Simulation summary

According to PBEsol+U+V (U and V by linear response), FeCrO3 (R-3) (element: Fe) has a band gap by PBEsol+U+V of 2.90 eV. Measurements on FeCrO3 (alloy, R-3c) find a band gap of 1.67 eV (diffuse reflectance at room temperature). At the PBEsol+U+V (U and V by linear response) level, CoVO$_3$ (Pnma) (element: Co) shows a band gap by PBEsol+U+V of 3.17 eV. At the PBEsol+U+V (U and V by linear response) level, Li$_2$AlCrO$_4$ (P2/m) shows a band gap by PBEsol+U+V of 4.92 eV. According to PBEsol+U+V (U and V by linear response), hexagonal perovskite barium nickelate (element: Ni) has a band gap by PBEsol+U+V of 2.06 eV. At the PBEsol+U+V (U and V by linear response) level, Mg3NiO4 (Pm-3m) (element: Ni) shows a band gap by PBEsol+U+V of 4.26 eV. At the PBEsol+U+V (U and V by linear response) level, Rb$_2$FeF$_4$ (I4/mmm) (element: Fe) shows a band gap by PBEsol+U+V of 4.00 eV.